At the r²SCAN level, the (110) surface of VNi12CuZn2 in I4/mmm shows a γ_surf of 2.32 J/m2. According to HSEsol, Al₄Si₂C₅ in P2₁/c has an atomic volume of 10.9 Å^3/atom. According to r²SCAN, Be2Si4C5 in P42/nmc has an E_form of -0.20 eV atom⁻¹. According to HSE, Sc₃TlO₅ in Pnma has an atomic volume of 14.2 Å^3/atom. According to r2SCAN+rVV10, Hg₃Er₂Na₂ in I4/mmm has an atomic volume of 25.8 Å^3/atom. At the r2SCAN+U+rVV10 level, H₉O₄₉PbFe₅S₁₂ in P1 (remark: the magnetic order is undecided) shows a largest atom-resolved magnetic moment of 4.06 μ_B. At the r²SCAN level, AlMnTi₂ in Pmma shows a calculated energy band gap of 0.00 eV. According to r²SCAN, IrCoGe in Pnma has a density of 13.64 g cm⁻³, an E_compound − E_competing phases of 119 meV atom⁻¹, a cohesion energy of 5.35 eV atom⁻¹ and a Fermi-level density of states of 0.49 per eV per atom. According to GGA-PBEsol, Hf₂Zr₂C₃Bi₂ (0001) in P3̄m1 has a γ_surf of 0.06 J/m2. At the HSE level, Ba₃Li₂B₁₂Se₃ in P4̄m2 shows a calculated energy band gap of 0.81 eV. According to GGA-PBEsol, AgMo₄B₄Sb in I4̄2m has a density of 8.62 g cm⁻³, an E_compound − E_competing phases of 75 meV atom⁻¹ and a Fermi-level density of states of 0.39 per eV per atom. At the r²SCAN level, TcVSi₄ in P2₁/m shows an E_form of -0.47 eV atom⁻¹. At the GGA-PBEsol level, Re₂WTi in Fm3̄m shows a shear elastic modulus of 155 GPa and a Young's modulus of 399 GPa. At the HSE level, Y₃AsSe₃ in Pm3̄m shows a calculated energy band gap of 0.73 eV. At the GGA-PBEsol level, monoclinic InGaO3 in C2/m shows a density of 6.25 g cm⁻³ and an E_compound − E_competing phases of 10 meV atom⁻¹. At the HSE level, K₂SbAsF₁₀ in P1̄ shows a calculated direct gap Eg^dir of 5.05 eV and a calculated Eg (with SOC) of 5.05 eV. At the HSE level, magnesium metasilicate post-perovskite shows a calculated direct gap Eg^dir of 7.03 eV. Experiment gives MgSiO3 (enstatite, Pbca) a band gap of 8.8 eV (300 K, normal-incidence specular reflectance). According to r2SCAN+rVV10, ZnInO(PO4) in C2/c has an atomic volume of 11.9 Å^3/atom. According to r²SCAN, Sc₂BaO in P4̄m2 has a net magnetization of 0.00 μ_B/atom. According to r²SCAN, FeGeSi₃₀ in P1 has a density of 2.51 g cm⁻³, an E_compound − E_competing phases of 107 meV atom⁻¹ and a cohesion energy of 4.56 eV atom⁻¹. According to r²SCAN, W₃Rh₂O₁₂ in Cmm2 has a density of 8.04 g cm⁻³, an E_compound − E_competing phases of 108 meV atom⁻¹ and a cohesion energy of 5.84 eV atom⁻¹. According to r²SCAN, Zr₂BaCAs₂ in P4/mmm has a net magnetization of 0.00 μ_B/atom. According to r²SCAN, Ba₂O in Pa3̄ has an E_form of -1.44 eV atom⁻¹. At the r2SCAN+U level, magnesium tungstate in Cmmm shows an atomic volume of 11.1 Å^3/atom. In the lab, MgWO4 (P2/c) shows a volume of 10.98 Å³/atom (diffraction). According to DD-RSH-CAM with spin-orbit coupling, Zn₆HgO₇ in R3 has a calculated energy band gap of 2.42 eV. At the r2SCAN+rVV10 level, Nb5Tl2Te2 in P4/mmm shows a Wulff-averaged surface energy of 0.61 J/m2, a Wulff area fraction of the main facet family of 63 %, a Wulff shape flatness of 3.25, a degree of elongation of the equilibrium particle shape of 1 and an energy of formation for a particle 5 nanometres in size of -0.040 eV atom⁻¹. At the r2SCAN+U level, CrMn₂CuO₆ (001) in C2/m (on: cation) shows a CO adsorption energy (ΔE_ads) at a cationic metal or metalloid center of -1.93 eV, a H₂O adsorption energy (ΔE_ads) at a cationic metal or metalloid center of -1.32 eV and an E_ads(CO) − E_ads(H₂O) on a metal or metalloid ion of -0.61 eV. At the r2SCAN+rVV10 level, TaSc₁₅Bi₁₂Ca₁₆S₂₀ in R3m (remark: the magnetic order is undecided) shows a net magnetization of 0.03 μ_B/atom. At the r²SCAN level, MgBa₃Si₂O₈ (101̄0) in P3̄ (another cut of the same face) shows a γ_surf of 0.88 J/m2. At the r2SCAN+rVV10 level, Sc₁₂CsTe₁₅ in P6̄2m shows a bulk modulus K of 27 GPa. At the HSE level, Sn₅Se₄ in P2₁/c shows a calculated energy band gap of 0.35 eV. According to r²SCAN, AlB2-type uranium diboride has an E_form of -0.60 eV atom⁻¹. Measurements on UB2 (P6/mmm) find a formation enthalpy of -161.5 kJ/mol (298 K).